With PBE, we obtain for MgLi2SiS4 (Pmn21, #31) a Debye temperature derived from elastic moduli of 369.5 K. Calculations on Ag2CoAl (P3m1, #156) (under 2.5 GPa) with BLYP yield a net magnetization of 0.27 μB per atom. With PBE, we obtain for CoNiCu2 (Pmm2) (+0.5% uniaxial strain along [001]) a net magnetization of 0.50 μB per atom. Calculations on BaSb2O6 (P-31m, #162) with PBE (remark: without LO-TO splitting) yield a highest optical phonon frequency at Γ of 623 cm-1. Calculations on InGaAl2O6 (Cm) (-1.5% biaxial strain in the (010) plane) with PBEsol yield a mh* (harmonic average over directions) of 3.024 m_e, an energy difference ΔE with respect to the unstrained lattice of 5.533 meV per atom and a ⟨σ∥⟩ (tension positive) of -5.239 GPa. Calculations on CoPbSn2 (Cmce) with PBE yield a unit cell dimension a of 17.47 Å, a b-axis lattice constant of 6.389 Å and a unit-cell edge length c of 6.425 Å. Calculations on antifluorite Li2S (Fm-3m) (+2.4% biaxial strain in the (110) plane) with r2SCAN yield a theoretical direct band gap of 4.567 eV. Calculations on Ni2In3 (P-3m1, #164) with PBEsol yield an E_f of -0.21 eV/atom. When Ni2In3 (P-3m1) is measured, the formation enthalpy is -103.6 kJ/mol (298.15 K, experimental value quoted from Schmid).